First-principles data

1. famatinite Cu3SbS4: r2SCAN volume 19.4 A^3/atom; vs experiment: volume 19.49 Å³/atom (diffraction)
2. ReMo2W in #123: PET-OMAD-S (machine-learned potential) (remark: without LO-TO splitting) maximum zone-center phonon frequency (no LO-TO splitting) 257 1/cm
3. Mg2NH in R-3m: LDA lowest q = 0 optical phonon frequency ν_opt (minus sign if imaginary) 300.6 1/cm
4. V4NiZn in P4/mmm: HSEsol volume 12.3 A^3/atom
5. PbGe2Si2 in R3m: HISS (remark: doubtful) calculated minimum direct band gap 0.253 eV
6. In5N2PAs2 in #160: PBEsol volume 22.1 A^3/atom
7. Sb2Se2BrCl in Cm: BEEF-vdW mixing energy relative to SbSeCl and SbSeBr in the P63mc structure 0.995 meV per atom
8. Ti3AuN in Pm-3m, +3% biaxial strain in the (001) plane: HISS (remark: doubtful) volume 14.2 A^3/atom
9. CaGa2 in P63/mmc: PBEsol volume 20.4 A^3/atom
10. Al2PdNiTa2 in #12: HSE06 density of states within about 0.2 eV of the Fermi energy 0.535 states/eV per atom
11. HfN2O6F2 in #164: HSE06+D3 lowest q = 0 optical phonon frequency ν_opt (minus sign if imaginary) -118.5 1/cm
12. ordered SnCdSe0.5Te1.5 in #160: rVV10 formation energy from the elements -0.33 eV per atom